Simulation summary

[DFT-r2SCAN] Li2SrAsH [Cmcm]: K_0 = 39 GPa
[DFT-PBEsol] GaAl2AsSb2 [Cm]: K_0 = 59 GPa
[PET-OMat-S+D3(BJ) (machine-learned potential)] Bi2SSeTe [Pm]: K_0 = 35 GPa
[PET-OMAD-S (machine-learned potential)] Sr2Pd2Ga [Fdd2]: K_0 = 52 GPa
[DFT-PBEsol] Sc6CuTeSe [P-6]: K_0 = 81 GPa
[DFT-PBEsol] K3Rb2AuO2Te [P-4m2]: K_0 = 23 GPa
[DFT-PBEsol] C40 TaSi2 [P6422]: K_0 = 197 GPa; vs expt.: bulk modulus = 192.5 GPa (295 K, resonant ultrasound spectroscopy)
[SevenNet-l3i5 (machine-learned potential)] Au2AgZn [R-3m]: K_0 = 117 GPa
[PET-OMAD-S (machine-learned potential)] Be2Cd2SnPb3As8 [C2]: K_0 = 53 GPa
[DFT-PBEsol] stannite-type Cu2ZnSnS4: K_0 = 80 GPa; vs expt.: Cu2ZnSnS4 (ordered kesterite, I-4): bulk modulus = 74 GPa (300 K, high-pressure powder XRD)
[DFT-PBEsol] Ag4Al5 [I4/mmm]: K_0 = 100 GPa
[DFT-PBEsol] KBaBi [P63/mmc]: K_0 = 22 GPa
[rVV10] PbAt2 [P63mc]: K_0 = 17 GPa
[PET-MAD-S 1.6+D3(BJ) (machine-learned potential)] As2Te3 [C2/m]: K_0 = 36 GPa; vs expt.: As2Te3 (R-3m): bulk modulus = 37 GPa (295 K, synchrotron powder XRD in a diamond anvil cell)
[PET-OMat-S (machine-learned potential)] W3Mo2Ni [Amm2]: K_0 = 253 GPa
[SevenNet-0 (machine-learned potential)] BaPt2In [R-3m]: K_0 = 70 GPa
[HSE06+D3] Al4Se3SCl4 [P3m1]: K_0 = 20 GPa
[PET-MAD-S 1.6 (machine-learned potential)] SrZn4Ge3 [P4/mmm]: K_0 = 62 GPa
[DFT-PBEsol] BaIn2Po4 [I422]: K_0 = 23 GPa
[DFT-PBEsol] CsK4H5 [C2/m]: K_0 = 13 GPa
[DFT-PBEsol] PdAu2In6 [Immm]: K_0 = 78 GPa
[PET-OMAD-S (machine-learned potential)] SrScIn [P4/nmm]: K_0 = 34 GPa
[DFT-PBEsol] CuSbTe [Pnma]: K_0 = 53 GPa
[rev-vdW-DF2] Se5S3 [P1]: K_0 = 15 GPa
[SevenNet-0 (machine-learned potential)] Sr2AgCuO4 [P4/mmm]: K_0 = 87 GPa
[DFT-r2SCAN] Nb6Co2BiSb [Pm]: K_0 = 148 GPa
[DFT-PBEsol] Al4AsP3 [Pm-3m]: K_0 = 104 GPa
[MACE-MPA-0 (machine-learned potential)] Mn6FeCo3Ge6 [P312]: K_0 = 111 GPa
[DFT-PBEsol] MgPtNiAl [F-43m]: K_0 = 151 GPa
[MACE-MPA-0 (machine-learned potential)] Ba6ScPbO2 [Fm-3m]: K_0 = 27 GPa
[DFT-r2SCAN] AgGaS2 [P3m1]: K_0 = 82 GPa; vs expt.: AgGaS2 (I-42d): bulk modulus = 72.2 GPa (average of published measurements)
[DFT-r2SCAN] Y2Co3Rh [R-3m] (remark: not the ground state; doubtful): K_0 = 122 GPa